Simulation summary

Task: estimate the PET-OMat-S (machine-learned potential) result for C54 titanium digermanide (biaxial ε∥ = -1%, (100) plane) (remark: without LO-TO splitting).
Answer: ω_max(Γ) 307 cm-1

Task: estimate the r²SCAN+D3(BJ)-ATM result for lanthanum lutetium scandium oxide (La2LuScO6) in P-6m2 (remark: without LO-TO splitting).
Answer: ω_max(Γ) 655 cm-1

Task: estimate the DFT (PBEsol) result for AlScN2 in C2/m (+3% biaxial strain in the (100) plane) (remark: without LO-TO splitting).
Answer: ω_max(Γ) 716 cm-1

Task: estimate the DFT (r2SCAN) result for Mn3Pt2 in P4/mmm (+2% uniaxial strain along [100], other dimensions held) (remark: not the ground state; doubtful; without LO-TO splitting).
Answer: ω_max(Γ) 266 cm-1

Q: What does PET-OMat-S (machine-learned potential) give for ordered Nb0.5Ta0.5Al5 in P312 (remark: without LO-TO splitting)?
A: The ω_max(Γ) is 347 cm-1.

Q: What does DFT (r2SCAN) give for Ga4AlAsBi4 in R3m (remark: without LO-TO splitting)?
A: The ω_max(Γ) is 295 cm-1.

Q: What does DFT (PBEsol) give for RbAlO2 in I-42d (remark: without LO-TO splitting)?
A: The ω_max(Γ) is 864 cm-1.

Q: What does rev-vdW-DF2 give for 2H-MoTe2 in P63/mmc (remark: without LO-TO splitting)?
A: The ω_max(Γ) is 284 cm-1.
In experiments on it, the highest zone-centre phonon is 290 cm⁻¹ (micro-Raman).